In3AsSbP in Cmc21; r2SCAN meta-GGA (remark: doubtful: it includes the strain energy of another functional's geometry); formation energy: -0.06 eV/atom
Al₂InGaTe₃Se in Immm; SevenNet-l3i5 (machine-learned potential); formation energy: -0.23 eV/atom
PbSi₅C₆ in P31m; r2SCAN meta-GGA (remark: doubtful: it includes the strain energy of another functional's geometry); formation energy: -0.01 eV/atom
SrHfRu₂Ge₂ in Pmn2₁; PET-OMat-S (machine-learned potential); formation energy: -0.37 eV/atom
2H-vanadium disulfide, two-dimensional structure, 1-layer; DFT-LDA (remark: doubtful: it includes the strain energy of another functional's geometry); formation energy: -1.06 eV/atom
NbSnSe₃S in Pm; MACE-MPA-0 (machine-learned potential) (remark: doubtful: it includes the strain energy of another functional's geometry); formation energy: -0.56 eV/atom
HfSn₂Te₆, two-dimensional structure; PET-MAD-S 1.6 (machine-learned potential) (remark: doubtful: it relaxed to a cell whose proportions differ from the given one's by over 8%); formation energy: -0.38 eV/atom
Ba3Sr3GaBiO2 in P-4m2; SevenNet-l3i5 (machine-learned potential); formation energy: -1.39 eV/atom
Ge₃Si₅ in Cm; r2SCAN meta-GGA (remark: doubtful: it includes the strain energy of another functional's geometry); formation energy: 0.13 eV/atom
CdZn2Se3 in P3m1; PET-OMAD-S (machine-learned potential); formation energy: -0.62 eV/atom
Pb3Ge8Si3 in Cm; r2SCAN meta-GGA (remark: doubtful: it includes the strain energy of another functional's geometry); formation energy: 0.19 eV/atom
HfZrTi₂Mo₂N₆ in Pm; rSCAN (remark: doubtful: it includes the strain energy of another functional's geometry); formation energy: -1.46 eV/atom
Ge₂SSe in P2₁/m, two-dimensional structure, 1-layer; DFT-LDA (remark: doubtful: it includes the strain energy of another functional's geometry); formation energy: -0.19 eV/atom
SnCa₃Hf₄O₁₂ in Im3̄; SevenNet-l3i5 (machine-learned potential); formation energy: -3.15 eV/atom
SrSi in Cmcm; DFT-LDA; formation energy: -0.54 eV/atom; vs experiment: formation enthalpy = -103.4 kJ/mol (powder, 298 K, Knudsen effusion mass spectrometry and weight loss)
AlInPAs in Cm; DFT (PBE); formation energy: -0.40 eV/atom
Ga₂AlInAs₂BiSb in Pm; DFT (PBEsol); formation energy: -0.13 eV/atom
Ta₂W₂CN₃ in Fmm2; PET-MAD-S 1.6 (machine-learned potential); formation energy: -0.74 eV/atom
ZrAlN₂ in P3̄m1; BLYP (remark: doubtful: it includes the strain energy of another functional's geometry); formation energy: -1.14 eV/atom
molybdenum(VI) oxide in P4/nmm; DFT (PBEsol); formation energy: -2.01 eV/atom; vs experiment: MoO3 (orthorhombic, Pnma): formation enthalpy = -1.93 eV/atom (298 K)
Pt2GeSi in Pm; r2SCAN meta-GGA; formation energy: -0.58 eV/atom
Na₂CoAlO₄ in C2/m; DFT (PBE); formation energy: -1.91 eV/atom
Bi3SbTe6 in Pm, sheet, 1 layer; MACE-MPA-0+D3(BJ) (machine-learned potential); formation energy: -0.13 eV/atom
GaAlN₂ in R3m; WC (remark: doubtful: it includes the strain energy of another functional's geometry); formation energy: -0.96 eV/atom